DFT results

| Crystal | Symmetry | Theory | Result | measured |
|---|---|---|---|---|
| orthorhombic Sr₂Rh₃ZnP₄ | C222 | DFT-r2SCAN | energy of formation -0.89 eV per atom | - |
| monoclinic ordered BiGa₀.₅Al₀.₅O₃ | Cm | DFT-HSE06 | calculated band gap 3.14 eV | - |
| Pb2BeF6 | C2/c | DFT-HSE06 | volume 14.7 Å³ per atom | - |
| cubic CsTlF₂ | Fd3̄m | PBE0 | calculated least direct gap 5.77 eV; calculated band gap with spin-orbit coupling 5.58 eV; density 6.22 g/cm³; energy above competing phases 44 meV/atom | - |
| monoclinic UCI | C2/m | r²SCAN+rVV10 | largest atomic moment 1.75 μB; magnetisation 0.00 T; lead of parallel spins over the best other order -36 meV per magnetic atom | - |
| tetragonal LaRhSi | P4/nmm | r²SCAN+rVV10, from the Fermi surface | mean plasma frequency 2.92 eV | - |
| SrCr2O4 | P2/c | r²SCAN+U | volume 12.6 Å³ per atom | SrCr2O4 (Pmmn): volume = 12.51 Å³/atom (diffraction) |
| SeS | C2 | r²SCAN+rVV10 | calculated band gap 1.56 eV | - |